First-principles data

- Ga2Al2N3As [Cmm2]: PBEsol (remark: without LO-TO splitting) highest optical phonon frequency at Γ 571 cm⁻¹
- Ti6NbMo2Ni3 [Cmmm]: r2SCAN formation energy -0.22 eV per atom
- TaNbMo3 [I4mm]: PBEsol electrical resistivity at 300 K 5.3 μΩ cm
- Ag2MgGeSe2Te2 [C2]: LDA formation energy -0.29 eV per atom
- germanium disulfide [I-42d], +2.4% axial strain in the [110] direction: r2SCAN strain energy 0.713 meV atom⁻¹, uniaxial stress (+ tensile, − compressive) 0.494 GPa
- stannite-type Cu2HgSnTe4: r2SCAN V/N 30.3 A^3/atom
- Zr3NiN [Cmcm]: HSE06 V/N 16.0 A^3/atom
- chalcostibite copper antimony disulfide [Pnma], -1.6% axial strain in the [010] direction: PBEsol V/N 19.9 A^3/atom; vs measured: unstrained CuSbS2 (Pnma): volume = 20.69 Å³/atom (diffraction)
- aluminum vanadate [F-43m]: HSE06 (remark: without LO-TO splitting) highest optical phonon frequency at Γ 1079 cm⁻¹
- Ba2HFCl2 [P-4m2], at the lattice parameters of Sr2HFCl2: PBEsol εs 6.8
- Cs2SnGeF2Br4 [Pm]: PBEsol (remark: doubtful) direction-averaged hole mass mh (harmonic mean) 1.187 m₀
- Li2Cu3Ni3 [Fmmm]: r2SCAN V/N 10.9 A^3/atom
- CeRuAsO [P4/nmm]: HSE06 theoretical VBM–CBM gap 0.00 eV
- Y3LuB4 [Cm], ε_biax = +1.6% in the (001) plane: MS-B86bl (remark: doubtful: the cell isn't fully relaxed) theoretical VBM–CBM gap 0.00 eV
- barium metaniobate [P4/mmm]: PBEsol formation energy -2.88 eV per atom
- PtNO2F6 [Cmmm], at 4.5 GPa: LDA net spin moment 0.09 μB/atom
- zincblende cadmium telluride, +4.5% axial strain in the [110] direction: r2SCAN volumetric mass density 5.583 g/cm^3, mean nearest-neighbour (NN) spacing 2.842 Å, min. Cd–1NN distance 2.842 Å, first-shell Cd bond distance (max.) 2.867 Å, avg. transverse strain εT -1.555 %; vs measured: unstrained CdTe (F-43m): density = 5.85 g/cm³ (polycrystal, hot-pressed)
- CsAgPo [P4/nmm], +3% equibiaxial strain in (001), other strain components zero: CAM-B3LYP+SOC lowest q = 0 optical phonon frequency ν_opt (minus sign if imaginary) 25.53 cm⁻¹
- Ca2Bi3 [Immm]: r2SCAN V/N 32.4 A^3/atom
- K2Li2SeTe [P4mm]: r2SCAN lowest q = 0 optical phonon frequency ν_opt (minus sign if imaginary) 80.16 cm⁻¹, mean electronic dielectric constant ε∞ 3.927, directionally averaged long-wavelength refractive index 1.982, signed birefringence (nε − nω) -0.053
- MoVC2 [P6_3/mmc]: LDA V/N 9.5 A^3/atom
- ZnBeAsH [P3m1]: HSE06 theoretical VBM–CBM gap 0.00 eV
- Ba2CaSe3 [P-3m1]: r2SCAN lowest q = 0 optical phonon frequency ν_opt (minus sign if imaginary) 62.93 cm⁻¹, Tr(κL)/3 at 300 K 3.541 W/(m K), in-plane (⊥ c) lattice thermal conductivity at 300 K 3.582 W/(m K), lattice thermal conductivity parallel to c (300 K) 3.459 W/(m K), isotropic average of the lattice thermal conductivity tensor at 300 K in the absence of isotopic disorder 3.613 W/(m K)
- K2PtSe2 [Immm], sheared by +1.5% between the [100] and [010] axes: PBEsol εs 10.3